Within DFT (PBE), a Hg-for-Al substitution (Hg_{Al}) (site 1 of 6) in trigonal Al6NiPt3 in P3m1 (16.7% Hg doping) is found to have a N(E) within ~0.4 eV of E_F of 0.298 states/eV per atom.
rhombohedral SnZnMg3SiO8 in R3m was studied in DFT (PBEsol), where its V/N equals 10.5 Å^3/atom.
monoclinic CuAgBaO2 in C2/c was studied in DFT (r2SCAN), where its bulk modulus B_0 equals 69 GPa.
Within hybrid DFT (HSE06), orthorhombic FeTeS in Pmn21 is found to have a calculated minimum direct band gap of 1.412 eV.
wurtzite cadmium oxide was studied in DFT (LDA), where its cell parameter a equals 3.585 Å, its unit cell dimension c equals 5.561 Å, its calculated density equals 6.891 g/cm3, its mean nearest-neighbor separation equals 2.154 Å and its minimum distance between any two atoms equals 2.154 Å. In experiments on CdO (Fm-3m), the density is 8.15 g/cm³ (293 K, crystalline).
The (101) surface of theta-Al2Cu in I4/mcm (5.6 Å film) was studied in vdW-DF-cx, where its N(E) within ~0.2 eV of E_F equals 0.319 states/eV per atom.
Within PET-MAD-S 1.6 (machine-learned potential), neutral antisite Sn on the Ge sublattice (Sn_{Ge}) in tetragonal Sn3Ge in P-4m2 (-1.6% biaxial (001) strain, 32-atom supercell, Ge-rich conditions) is found to have an energy of formation of -0.12 eV.
The (0001) surface of SrCd2P2 in P-3m1 (7.3 Å film) was studied in PW91 (remark: doubtful: it includes the strain energy of another functional's geometry), where its E_surf equals 0.54 J/m².
monoclinic hafnium oxide (010) in P21/c (7.7 Å thick) was studied in HSE06@PBE, where its electron affinity equals 1.56 eV. Measurements on HfO2 (phase not stated) find an electron affinity of 2.5 eV.
Co3Ni3Cd2N2 in Pmmm was studied in revPBE (remark: doubtful: it includes the strain energy of another functional's geometry), where its heat of formation equals 0.00 eV atom⁻¹.
monoclinic Ti2GeSi3 (010) in P2/c (8.3 Å thick) was studied in DFT (PBEsol), where its workfunction equals 4.54 eV.
trigonal InBP2 (11-20) in P3m1 (7.3 Å thick) was studied in DFT (PBE), where its electron affinity equals 4.24 eV.
Within HSE03, cubic Hf3CeO8 in Pm-3m (remark: doubtful: it includes the strain energy of another functional's geometry) is found to have a ΔE_mix vs. Fm-3m CeO2 and Fm-3m HfO2 of 47.06 meV/atom.
tetragonal ZnCdMg2O4 (110) in P4mm (4.4 Å thick) was studied in DFT (PBEsol), where its electron affinity equals 3.56 eV.
Within DFT (r2SCAN), a neutral Lu vacancy in fluorite-type LuH2 in Fm-3m (24-atom cell) is found to have a N(E) within ~0.4 eV of E_F of 0.188 states/eV per atom.
Ga4AsN3 in P-43m was studied in PET-MAD-S 1.6 (machine-learned potential), where its transverse elastic wave velocity in the polycrystal equals 3.680 km/s and its θ_D^el equals 506.7 K.
Within AM05, B20 iron monosilicide (remark: doubtful: the gap is so narrow that the bands may be crossed or inverted) is found to have a calculated minimum direct band gap of 0.140 eV. Measurements on it find a smallest direct gap of 0.08 eV (single crystal, 4.2 K, infrared reflectivity and THz spectroscopy).
Within DFT (r2SCAN), β-beryllium oxide (100) (11.5 Å thick) is found to have an ionization potential of 7.18 eV.
CuAgI2 in P-4m2 was studied in MACE-MPA-0 (machine-learned potential) (remark: doubtful: the cell and its end members may not have kept one structure), where its ΔE_mix vs. F-43m CuI and F-43m AgI equals 7.866 meV/atom.
Within PET-MAD-S 1.6 (machine-learned potential), B6P5N in P31m is found to have a heat of formation of -0.43 eV atom⁻¹.
trigonal W2ScCsO8 in P-3m1 was studied in DFT (r2SCAN), where its V/N equals 20.0 Å^3/atom.
trigonal Sc2YN3 (10-10) in P-3m1 (5.6 Å thick) was studied in PW91 (remark: doubtful), where its workfunction equals 3.81 eV.
Within DFT (PBE), orthorhombic MoW (010) in Imma (4.4 Å thick) is found to have a N(E) within ~0.2 eV of E_F of 1.047 states/eV per atom.
Within DFT (PBE), the (11-20) surface of NbSiC2 in R3m (6.4 Å film) is found to have an E_surf of 1.68 J/m².